According to OFR2, Mn2C [No. 140] has a total magnetic moment per atom of 1.24 μB per atom.
According to DFT-PBEsol, Sc2TiGeO7 [Cm] has a Voigt–Reuss–Hill shear modulus of 48.96 GPa, an aggregate Young's modulus Y (VRH) of 132.0 GPa, a Γ-point frequency of the computational cell's topmost phonon branch of 934.2 cm^-1, a VRH Poisson's ratio of 0.348, a v_L (polycrystal) of 7.404 km/s and a transverse sound velocity v_t of the polycrystalline aggregate of 3.575 km/s.
At the rSCAN level, CsScTe2 [No. 194] shows a theoretical direct gap E_g,dir of 1.709 eV.
According to PET-OMat-S (machine-learned potential), LaRh2P2 [I4/mmm] has an atomic volume of 17.7 Å³/atom.
According to DFT-PBEsol, TaMoAuPt [No. 47] (at the lattice parameters of TaMoRhPt) (remark: without LO-TO splitting) has a highest phonon wavenumber at q = 0 (without LO–TO splitting) of 224 cm^-1.
At the DFT (r2SCAN) level, chalcopyrite CuBSe2 [I-42d] shows a theoretical electronic band gap of 1.72 eV.
At the DFT-PBEsol level, Ta3Ni2 [No. 139] shows a D(E) averaged from about 0.2 eV below to about 0.2 eV above E_F of 0.755 states/eV per atom, a Voigt–Reuss–Hill shear modulus of 62.94 GPa, an aggregate Young's modulus Y (VRH) of 172.5 GPa, a C11 of 264.6 GPa, a C12 of 229.8 GPa and a C13 of 179.1 GPa.
At the DFT (r2SCAN) level, Co2GaGe [No. 225] (+4.5% (001) biaxial strain) shows a D(E) averaged from about 0.2 eV below to about 0.2 eV above E_F of 0.346 states/eV per atom, an average band velocity magnitude at E_F of 5.768 10⁵ m/s, a near-E_F spin polarization of 12.66 %, a largest local spin magnetic moment μ_spin of 0.856 Bohr magnetons, a strain energy of 37.92 meV per atom and a direction-averaged in-plane stress σ_ip (positive for tension) of 10.99 GPa.
At the r2SCAN+rVV10 level, BaMoO4 [I41/amd] shows an atomic volume of 18.8 Å³/atom. Measurements on BaMoO4 (I41/a) find a volume of 16.67 Å³/atom (298 K, diffraction).
At the PET-OMat-S (machine-learned potential) level, LaNi2Ge [R-3m] shows a bulk elastic modulus of 92 GPa.
According to HLE16, KNa3Te2 [P-4m2] has a theoretical electronic band gap of 3.49 eV.
According to hybrid DFT (HSE06), A15 vanadium-gallium ((001)-plane biaxial strain: +3%, cell clamped out of plane) has a theoretical electronic band gap of 0.00 eV. When unstrained V3Ga (β, Cr3Si type, Pm-3n) is measured, the band gap is 0 eV (a metal, no gap).
According to hybrid DFT (HSE06), Na2In2OSe3 [No. 5] (remark: doubtful) has an orientationally averaged effective hole mass (harmonic average) of 0.699 m_0.
At the optB86b-vdW level, Li2ReBr4Cl2 [P-1] (remark: not the ground state; doubtful) shows a m_e* of 1.80 m_0.
At the HSE06+D3(BJ) level, Sc3VO4Br4 [No. 42] shows a theoretical electronic band gap of 3.07 eV.
At the rSCAN level, copper indium selenide [No. 115] ((001)-plane biaxial strain: +3%, cell clamped out of plane) shows a strain energy of 17.07 meV per atom and a direction-averaged in-plane stress σ_ip (positive for tension) of 3.527 GPa.
According to hybrid DFT (HSE06), In2Al3As2Sb3 [No. 160] (-1.5% (0001) biaxial strain) has a theoretical direct gap E_g,dir of 1.012 eV, a strain energy of 5.227 meV per atom and a direction-averaged in-plane stress σ_ip (positive for tension) of -1.966 GPa.
According to PET-OMAD-S (machine-learned potential), rock-salt stannous telluride [No. 225] (remark: without LO-TO splitting) has a highest phonon wavenumber at q = 0 (without LO–TO splitting) of 32 cm^-1. Measurements on it find a zone-centre TO phonon of 3.2 meV (rock salt, 4 K).
At the DFT-PBEsol level, Sr2ZnCd3Ga2Si2 [No. 5] shows an atomic volume of 21.3 Å³/atom.
According to vdW-DF3-opt2, PtAu4 [No. 87] has a D(E) averaged from about 0.2 eV below to about 0.2 eV above E_F of 0.329 states/eV per atom.
According to DFT-PBEsol, Ag3NbSeTe3 [No. 160] (at the lattice parameters of K3NbSeTe3) (remark: without LO-TO splitting) has a highest phonon wavenumber at q = 0 (without LO–TO splitting) of 359 cm^-1.
According to hybrid DFT (HSE06), Ga2AlBP4 [No. 156] has a theoretical direct gap E_g,dir of 1.449 eV.
According to DFT (r2SCAN), KNaZn2P2 [No. 164] has a m_e* of 0.18 m_0.
According to MACE-MPA-0 (machine-learned potential), HfPd5 [No. 65] (remark: without LO-TO splitting) has a highest phonon wavenumber at q = 0 (without LO–TO splitting) of 187 cm^-1.